Simulation summary

Crystal	Space group	Case	experiment	Functional	Remark	Result
CaMgZn	No. 107	same cell size and shape as CaMgCu	-	DFT-PBEsol	-	300 K lattice-scattering resistivity in the basal plane 14.45 micro-ohm cm; c-axis electron-phonon resistivity at 300 K 13.26 micro-ohm cm; λ 0.365; electron mean free path λ (300 K) 9.351 nm
MgSe	No. 160	uniaxial strain ε = +0.8% along [1-100]	unstrained MgSe (zinc blende, F-43m): band gap 4.05 eV (300 K)	HSE12	-	computed direct gap E_g,dir 3.932 eV
stannite Cu2ZnGeSe4	I-42m	+1.8% shear strain between [001] and [100]	unstrained Cu2ZnGeSe4 (phase not stated): band gap 1.63 eV (direct)	CAM-B3LYP	-	computed E_gap 3.37 eV
In5AlP4Sb2	P3m1	-	-	SevenNet-l3i5 (machine-learned potential)	-	elastic constant C44 16.97 GPa; VRH Poisson's ratio 0.311; estimated Vickers hardness (empirical correlation) 3.276 GPa; longitudinal wave velocity of the polycrystalline aggregate 4.103 km s⁻¹; isotropic aggregate V_S 2.150 km s⁻¹; Debye temperature from elastic constants 234.2 K
MoP	P-6m2	-	-	vdW-DF-C09	-	frequency of the lowest Γ-point optical mode (negative values denote imaginary frequencies) 410.5 cm⁻¹
Sc4Rh4TeS3	No. 215	-	-	PET-OMat-S (machine-learned potential)	-	isotropic aggregate V_S 2.372 km s⁻¹; Debye temperature from elastic constants 301.3 K
D022 TaPt3	I4/mmm	-	TaPt3 (Pmmn): volume 15.39 Å³/atom (diffraction)	DFT-PBEsol	-	cell volume per atom 15.4 A^3/atom
PdSeO4	No. 15	+3.6% strain along [100], no Poisson relaxation	-	DD-RSH-CAM	-	computed E_gap 5.45 eV
TiNi2P2	No. 139	-	-	DFT-r2SCAN	-	density 6.217 g/cm^3; mean NN distance 2.295 Å; unit cell dimension a 3.590 Å; unit-cell parameter c 9.416 Å; mean Ti-site bond distance (CN = 16) 2.859 Å
CaO	No. 194	-	CaO (NaCl type, Fm-3m): smallest direct gap 6.88 eV (single crystal, 2 K, direct gap at X point)	M06-SX	-	computed direct gap E_g,dir 4.414 eV
SnO	No. 31	-	SnO (P4/nmm): volume 17.46 Å³/atom (diffraction)	r2SCAN+rVV10	-	cell volume per atom 18.9 A^3/atom
AuPS2	No. 6	biaxially strained by +1% in the (100) plane	-	PET-MAD-S 1.6+D3(BJ) (machine-learned potential)	without LO-TO splitting	highest Γ-point phonon frequency 556 cm⁻¹